compound, symmetry, case, method, remark, result, experimental value
NaMgCoH6, P3m1, -, r2SCAN, -, magnetization M 0.00 μB per atom, -
O₂Ti, "P2/m, No. 10", -, r2SCAN, -, heat of formation -3.29 eV atom⁻¹, O2Ti (phase not stated): formation enthalpy = -944.7 kJ/mol (298 K)
BaKP, "P6₃/mmc, No. 194", -, HSE06, -, theoretical bandgap energy 1.26 eV, -
HfN₂O₃Ti₂, "Cmcm, No. 63", -, "an independent-particle absorption spectrum (r²SCAN, shifted to HSE06's gap)", -, Δn(589 nm) 0.450; RI at 589 nm 2.62; theoretical optical absorption edge minus bandgap 0.43 eV, -
ZrNi3, P63/mmc, -, r2SCAN, -, theoretical density 8.66 g/cm3; energy relative to the most stable decomposition products -31 meV per atom; atomization energy per atom 5.35 eV atom⁻¹; density of states at the Fermi energy 0.18 per eV per atom, -
NaO₈S₂Sc, "C2/m, No. 12", -, r2SCAN, -, "frequency of the strongest IR mode between 770 and 1250 cm⁻¹ 1013 1/cm; strength of the most intense infrared absorption line from 770 to 1250 cm⁻¹, normalised to the whole-spectrum total 27 %; IR intensity of the strongest mode between 770 and 1250 cm⁻¹ 2621 km/mol per formula unit; volume-normalized sum of IR mode intensities from 770 to 1250 cm⁻¹ 43.18 km/mol per Å³", -
ReSbW, "F4̄3m, No. 216", -, r2SCAN, -, theoretical density 14.01 g/cm3; atomization energy per atom 5.65 eV atom⁻¹; density of states at the Fermi energy 0.126 per eV per atom, -
TbScTa2O8, C2, -, PBEsol, -, "lowest eigenvalue of the piezoelectric strain tensor d_3jk (field along polar axis 3) -1.5 pC/N; highest piezoelectric coupling k² for thickness-shear vibration 9.0 %; largest thin-film transverse piezoelectric coefficient e31,f 1.43 C m⁻²; maximum piezoelectric energy-harvesting FOM (e31,f)²/(ε_0ε_r) 9.6 GPa", -
AgNO₃ phase II, -, -, r²SCAN+rVV10, -, atomic volume 12.0 A^3/atom, volume = 12.97 Å³/atom (diffraction)
CdNa₂S₄Sn, "I4̄2m, No. 121", -, r²SCAN+rVV10, -, theoretical density 3.84 g/cm3; energy relative to the most stable decomposition products 64 meV per atom; atomization energy per atom 3.34 eV atom⁻¹, -
AgHg₃ITe₃, "Cm, No. 8", -, HSE06+D3, -, atomic volume 33.6 A^3/atom, -
BiCs₂H, "Pnma, No. 62", -, r2SCAN, -, theoretical minimum vertical gap between the valence and conduction bands 1.12 eV, -
LuPdPtSn, "F4̄3m, No. 216", -, r2SCAN, -, magnetization M 0.00 μB per atom, -
CsCuO, "Cmcm, No. 63", -, HSE06, -, theoretical minimum vertical gap between the valence and conduction bands 2.45 eV; theoretical density 4.35 g/cm3; energy relative to the most stable decomposition products -59 meV per atom, -
AgCdPPd₄, "P4/mmm, No. 123", -, PBEsol, -, magnetization M 0.00 μB per atom, -
PdTiS2, P3m1, -, HSE06, -, theoretical bandgap energy 0.42 eV, -
FH₂PdSr, "P4/mmm, No. 123", -, r2SCAN, -, heat of formation -1.34 eV atom⁻¹, -
Ge₃Pt₄Rb, "P4/mmm, No. 123", -, r2SCAN, -, ρ(300 K) 29.7 uOhm cm, -
AuBr₂K, "I4/mcm, No. 140", -, r²SCAN+rVV10, -, heat of formation -1.02 eV atom⁻¹, -
SnO2, Pnma, -, r²SCAN+rVV10, without LO-TO splitting, maximum zone-center phonon frequency (no LO-TO splitting) 771 1/cm, "SnO2 (rutile, P42/mnm): highest zone-centre phonon = 776 cm⁻¹ (B2g Raman)"
BBrH₄Li₂, "Pna2₁, No. 33", -, r2SCAN, without LO-TO splitting, maximum zone-center phonon frequency (no LO-TO splitting) 2475 1/cm, -
Cs2PdBr4Cl2, I4/mmm, -, r²SCAN+rVV10, -, atomic volume 31.5 A^3/atom, -
LiNi₃O₄, "Cmmm, No. 65", -, r²SCAN+U, -, atomic volume 8.8 A^3/atom, -
α-FSY, -, -, r2SCAN, -, heat of formation -3.35 eV atom⁻¹, -
Ba₂CaLaSb₃, "Cc, No. 9", -, r²SCAN+rVV10, -, theoretical density 5.38 g/cm3; energy relative to the most stable decomposition products 25 meV per atom; atomization energy per atom 4.10 eV atom⁻¹, -
wolframite-type GaO₄Ta, -, "temperature: 300, grain: 20", r2SCAN, -, "maximum directional lattice thermal conductivity at room temperature from the Boltzmann transport equation with r2SCAN 11.78 W/m-K; lowest principal lattice thermal conductivity at room temperature from the phonon Boltzmann equation with r2SCAN force constants 7.00 W/m-K; κph anisotropy ratio (max/min, 300 K, r2SCAN-BTE) 1.68; direction-averaged phonon thermal conductivity of the isotopically pure crystal at room temperature from the Boltzmann transport equation with r2SCAN 9.64 W/m-K; r2SCAN Boltzmann-equation mean phonon linewidth relative to frequency at room temperature 1.8 %; Wigner coherence term as a fraction of the total lattice thermal conductivity at room temperature (r2SCAN, Boltzmann transport) 5 %", -
Br₂CTi₂, "P3̄m1, No. 164", -, linear response in PBEsol, -, dimensionless e-ph coupling constant 0.12, -
SnTiZr, "P6₃/mmc, No. 194", -, r2SCAN, -, atomic volume 20.0 A^3/atom, -
YP2O6F, I212121, -, r2SCAN, -, atomic volume 13.6 A^3/atom, -
Fe₂Si₂Zr, "I4/mmm, No. 139", -, r2SCAN, -, "total solar absorptance of a smooth, flat surface 44 %; visible light transmission (VLT) at 200 nm film thickness 0.0 %; reflectance at 633 nm 58 %; localised surface plasmon Q factor (−ε1/ε2) for 633 nm light 0.00; difference in reflectivity between polarization directions at a wavelength of 633 nm 5 points", -
CaGeHNi, "P4/nmm, No. 129", -, r2SCAN, -, magnetization M 0.00 μB per atom, -
Be₂Li₂SiTe₅, "Imm2, No. 44", -, r2SCAN, -, "DOS effective mass of electrons mde 2.09 m0; smallest principal value of the conduction-band effective mass tensor 0.13 m0; electron effective mass in the heaviest direction 16.16 m0; interband spacing to the next-higher band at the electron band edge 1.84 eV; m*_DOS,h 1.03 m0; smallest principal effective mass of holes 0.23 m0", -